First-principles data

Q: What does r2SCAN give for the CoCu₂(0 0 1) surface (I4/mmm) (22.0 Å film)?
A: The work function is 4.55 eV.

Task: estimate the PBEsol result for Fe3Pd5 (P4/mmm).
Answer: magnetic moment 1.33 μB per atom

Q: What does LDA give for FeCuSb2Te2 (Pmc21) (remark: not the ground state)?
A: The density of states within about 0.4 eV of the Fermi level is 0.744 states/eV per atom, the spin polarisation near the Fermi level is -53.87 % and the largest spin moment on one atom is 2.161 μB.

Q: What does HSE06+D3(BJ) give for a two-dimensional (2D) nanosheet of In₅Ga₃Te₄Se₄ (Cm) (1 layer) (remark: doubtful)?
A: The ionization energy is 5.57 eV.

Task: estimate the HSE06 result for the (010) surface of In2PAs (Cm) (10.6 Å film).
Answer: mean distance to the nearest neighbour 2.560 Å, distance between the film's outermost nuclei 9.084 Å and shortest distance between two atoms 2.511 Å

Task: estimate the HSE06+D3(BJ) result for Se(Te)[0] (site 1 of 2) in Hf₄SSe₅Te₂ (P3m1) (36-atom cell, from the pure elements) (remark: doubtful: it includes the strain energy of another functional's geometry).
Answer: formation energy -0.81 eV

Q: What does HSE06 give for Coᵢ[0] in CoZnSnO₄ (Imma) (28-atom cell)?
A: The net spin moment of the cell is 13.78 μB and the largest spin moment on one atom is 2.631 μB.

Q: What does PBEsol give for the BaCaCdAsBi(1 0 0) surface (Cmc2₁) (9.1 Å film)?
A: The ionization energy is 3.71 eV.

Q: What does r2SCAN give for Ni(Cu) in Y₂PdCuAl₄ (Amm2) (1 in 4)?
A: The lattice constant a is 6.852 Å, the lattice constant b is 4.209 Å, the lattice constant c is 10.27 Å, the mean distance from the doped site to its 9 nearest neighbours is 2.665 Å and the change in volume per atom is 0.022 %.

Q: What does r2SCAN+SOC give for the Mg₃Y₃Pt₂Al(101̄0) surface (P6̄2m) (12.9 Å film) (remark: doubtful)?
A: The density of states within about 0.2 eV of the Fermi level is 0.691 states/eV per atom.

Q: What does PBEsol give for CoMgIn₃ (Pm3̄m)?
A: The formation energy is 0.09 eV per atom.

Q: What does r2SCAN give for Vac(In)[0] in In₂Al₅Sb₇ (I4̄m2) (28-atom cell)?
A: The mean outward shift of the defect site's first shell of neighbours is -0.234 Å and the largest shift of a host atom is 0.237 Å.

Task: estimate the r2SCAN result for ScNiAl (P6̄2m).
Answer: formation energy -0.66 eV per atom

Task: estimate the r2SCAN result for Fᵢ[0] in Al₈PAs₃Sb₄ (C2) (32-atom cell).
Answer: calculated widest gap near the Fermi level 1.521 eV and calculated gap between filled and empty levels 0.000 eV

Task: estimate the WC result for the AgZn₄(1 1 0) surface (Immm) (9.2 Å film) (remark: doubtful: it includes the strain energy of another functional's geometry).
Answer: surface energy 0.64 J/m²

Task: estimate the PBEsol result for Sc(Al)[0] in Mg₃Sc₄Al (P4/mmm) (32-atom cell).
Answer: density of states within about 0.4 eV of the Fermi level 1.102 states/eV per atom

In experiments on CuGaTe2 (I-42d), the band gap is 1.24 eV (at about 300 K).
Q: What does PBEsol give for chalcopyrite copper gallium ditelluride?
A: The calculated smallest direct gap is 0.361 eV.

Q: What does r2SCAN give for Vac(Ir)[0] in Mg₃Y₄Ir (P4/mmm) (32-atom cell, from the pure elements)?
A: The formation energy is 2.09 eV.

Task: estimate the r2SCAN result for a neutral Te vacancy in a sheet of InTe (36-atom cell).
Answer: electron affinity 4.61 eV

Task: estimate the r2SCAN result for KCrSeTe (R3m).
Answer: magnetic moment 0.75 μB per atom

Q: What does PBEsol give for GaAlBi2 (R3m)?
A: The density of states within about 0.2 eV of the Fermi level is 0.056 states/eV per atom.

Q: What does r2SCAN give for the Rh₂In₂Sn(101̄0) surface (P3̄m1) (3.8 Å film)?
A: The calculated band gap is 0.00 eV.

Q: What does PBEsol give for HgZn₄S₃Te₂ (Cm)?
A: The lattice constant a is 13.32 Å, the lattice constant b is 4.067 Å and the lattice constant c is 9.929 Å.

Task: estimate the TM result for La₂Ru₂Al (C2/c).
Answer: formation energy -0.31 eV per atom

Q: What does optB88-vdW give for a neutral Se vacancy (site 3 of 5) in ZrPt3Se5Te3 (P3m1) (36-atom cell, from the pure elements) (remark: doubtful: it includes the strain energy of another functional's geometry)?
A: The formation energy is 1.87 eV.

Task: estimate the r2SCAN result for Vac(Li)[0] (site 1 of 2) in Li₂CaThTe₄ (P2/m) (32-atom cell, from the pure elements).
Answer: formation energy 2.69 eV

Q: What does r2SCAN give for MgCdZn2O4 (I-4)?
A: The lattice constant a is 4.691 Å and the lattice constant c is 9.297 Å.

Q: What does mBJ give for CsK₃V₄N₈ (P4̄m2)?
A: The electron effective mass is 0.30 electron masses.

Q: What does r2SCAN give for Fe(Mn) in G-phase MnAl₁₂ (1 in 4)?
A: The density of states within about 0.4 eV of the Fermi level is 0.274 states/eV per atom.

Q: What does PBEsol give for the MgZn₃Se₃Te(112̄0) surface (R3m) (4.1 Å film)?
A: The calculated band gap is 2.53 eV.

Q: What does PBEsol give for the (11-20) surface of ULa2O6 (P-3m1) (3.9 Å film)?
A: The electron affinity is 3.16 eV.

Experimentally, Co2MnGa (Fm-3m) has an ordered moment of 3 μB (L21, for Mn).
Q: What does vdW-DF-cx give for Heusler Co₂MnGa?
A: The density of states within about 0.2 eV of the Fermi level is 0.571 states/eV per atom, the mean Fermi velocity is 1.970 10⁵ m/s, the spin polarisation near the Fermi level is 76.13 % and the largest spin moment on one atom is 2.580 μB.